First-principles data

Task: estimate the DFT-LDA result for La2AlGaO6 (space group C2/m) (remark: doubtful: it includes the strain energy of another functional's geometry).
Answer: mixing energy relative to LaGaO$_3$ and LaAlO$_3$ in the Imma structure 3.823 meV/atom

Task: estimate the GGA-PBEsol result for the As$_{Si}$ defect (next to 4 Si) in tetragonal ordered Si$_{0.75}$Ge$_{0.25}$ (space group P-4m2) (1 of 24 replaced).
Answer: computed largest E$_g$ near the Fermi energy 0.371 eV and computed highest occupied to lowest unoccupied eigenvalue gap 0.000 eV

Task: estimate the PET-OMat-S (machine-learned potential) result for the (11-20) surface of Ni2Cu5 (space group R-3m) (5.1 Å film).
Answer: surface energy σ 1.95 J/m2

Q: What does PBE0 give for Cl substituting for F in Cs4HFI2 (space group Cmmm) (1 in 4)?
A: The computed largest E$_g$ near the Fermi energy is 4.665 eV and the computed highest occupied to lowest unoccupied eigenvalue gap is 4.665 eV.

Q: What does revPBE+D3(BJ) give for cubic CsKCd$_2$Cl$_6$ (space group Fm-3m)?
A: The formation energy is -1.69 eV/atom.

Task: estimate the DFT-LDA result for a sheet of monoclinic Sn$_2$S$_2$SeTe (space group Cm) (thickness of 2 layers).
Answer: cleavage energy 0.24 J/m2

Q: What does r²SCAN give for hexagonal ordered W$_{0.75}$Mo$_{0.25}$S$_2$ (space group P-6m2)?
A: The computed largest E$_g$ near the Fermi energy is 0.991 eV and the computed highest occupied to lowest unoccupied eigenvalue gap is 0.991 eV.
Experiment gives W0.75Mo0.25S2 (alloy, P63/mmc) an optical gap of 1.9 eV (1 layer, reflectance contrast at room temperature).

Task: estimate the GGA-PBE result for the trigonal Nb$_2$CN (11-20) surface (space group P3m1) (6.6 Å thin film).
Answer: density of states N(E) averaged over approximately E$_F$ ± 0.2 eV 0.566 states/eV per atom

Task: estimate the HSEsol result for the tetragonal Ga$_2$AlAs$_3$ (100) surface (space group I-4m2) (6.1 Å thin film).
Answer: computed minimum direct band gap 1.377 eV

Task: estimate the PBE+D3 result for C substituting for N in Na3N (space group P6/mmm) (1 in 8) (remark: doubtful: the cell isn't fully relaxed).
Answer: density of states N(E) averaged over approximately E$_F$ ± 0.4 eV 0.248 states/eV per atom

Task: estimate the GGA-PBEsol result for the vacancy-ordered double perovskite Cs$_2$SnBr$_6$ (111) surface (18.7 Å thin film).
Answer: ionization potential 6.24 eV

Q: What does vdW-DF-cx give for cubic Na$_4$BrF$_3$ (space group Pm-3m)?
A: The computed energy gap is 5.15 eV.

Q: What does GGA-PBE give for the hcp Zn (0001) surface (space group P6$_3$/mmc) (11.6 Å thin film)?
A: The work function Φ is 4.15 eV.
Experiment gives it a work function of 4.4 eV (single crystal, (0001) face, photoemission).

Q: What does PET-OMat-S (machine-learned potential) give for Cd6Te5Se (space group Cm)?
A: The VRH shear modulus G is 13.16 GPa, the E$_{VRH}$ is 35.18 GPa and the highest Γ-point phonon frequency of the simulation cell is 162.0 cm^-1.

Task: estimate the PBE+D3(BJ) result for a sheet of monoclinic ordered TiS$_{1.5}$Se$_{0.5}$ (space group Cm) (thickness of 3 layers).
Answer: average nearest-neighbor distance 2.426 Å, thickness t measured between outermost atomic centres 15.04 Å and average interlayer spacing 5.934 Å

Q: What does B3LYP give for the orthorhombic YSc$_2$N$_3$ (001) surface (space group Cmcm) (9.3 Å thin film)?
A: The electron affinity χ is 2.24 eV.

Task: estimate the GLLB-SC result for rhombohedral BN.
Answer: computed minimum direct band gap 7.698 eV
Experimentally, BN (hexagonal (layered), P63/mmc) has a smallest direct gap of 6.42 eV (film, 300 K, photocurrent excitation spectroscopy).

Task: estimate the HSE06@PBE result for AlBN2 (space group P3m1).
Answer: computed largest E$_g$ near the Fermi energy 5.546 eV and computed highest occupied to lowest unoccupied eigenvalue gap 5.546 eV

Task: estimate the GGA-PBE result for a sheet of Sn$_2$SiGeSe$_2$S$_6$.
Answer: formation energy -0.31 eV/atom

Task: estimate the GGA-PBEsol result for triclinic ScIn$_3$Ga$_4$N$_8$ (space group P1).
Answer: V/N 13.2 Å³ per atom

Task: estimate the PBE+D3(BJ) result for a sheet of monoclinic W$_2$MoS$_3$Se$_3$ (space group Cm) (1 ML) (remark: doubtful).
Answer: ionization potential 5.29 eV

Q: What does PBE+D3(BJ) give for a neutral S vacancy in Bi4SeS (space group P-3m1) (36-atom cell)?
A: The density of states N(E) averaged over approximately E$_F$ ± 0.4 eV is 0.342 states/eV per atom.

Task: estimate the optB88-vdW result for cubic Li$_2$AgSn (space group Fm-3m).
Answer: density of states N(E) averaged over approximately E$_F$ ± 0.2 eV 0.306 states/eV per atom and ⟨v$_F$⟩ 10.30 10⁵ m/s

Q: What does HSE06@PBE give for a sheet of bulk Janus 3R-MoSSe (1 ML) (remark: doubtful)?
A: The ionization potential is 5.42 eV.

Q: What does MACE-MPA-0 (machine-learned potential) give for ReO3-type WO$_3$?
A: The V/N is 14.4 Å³ per atom.
As measured, WO3 (P21/c) has a volume of 13.22 Å³/atom (diffraction).

Q: What does GGA-PBEsol give for TiCo (space group R-3m)?
A: The computed energy gap is 0.00 eV.
Measurements on TiCo (Pm-3m) find a band gap of 0 eV (a metal, no gap).

Task: estimate the DFT-LDA result for monoclinic Sc$_3$AlIn$_2$N$_6$ (space group C2/m).
Answer: length of lattice vector a 9.924 Å, b 4.429 Å, c-axis length 6.271 Å, ρ 6.050 g cm⁻³, average nearest-neighbor distance 2.146 Å and lattice parameter β (conventional cell) 108.7 deg

Q: What does GGA-PBEsol give for a sheet of WReMoS$_6$?
A: The density of states N(E) averaged over approximately E$_F$ ± 0.4 eV is 0.476 states/eV per atom.

Task: estimate the MACE-MPA-0 (machine-learned potential) result for Nb2MnSi6 (space group C222).
Answer: frequency of the lowest Γ-point optical mode (negative values denote imaginary frequencies) 143.9 cm^-1

Task: estimate the GGA-PBEsol result for monoclinic YGaAl$_6$N$_8$ (space group Pm).
Answer: length of lattice vector a 5.548 Å, b 3.192 Å and c-axis length 10.29 Å

Task: estimate the optB88-vdW result for the hexagonal SrLa (11-20) surface (space group P-6m2) (7.7 Å thin film).
Answer: density of states N(E) averaged over approximately E$_F$ ± 0.2 eV 1.767 states/eV per atom

Task: estimate the GGA-PBEsol result for a (001) film of Y$_2$Al$_3$As$_2$ (with a thickness of about 14 Å, orientation given in the ordered crystal's own axes).
Answer: length of lattice vector a 3.809 Å, b 10.35 Å, average nearest-neighbor distance 2.727 Å and thickness t measured between outermost atomic centres 12.16 Å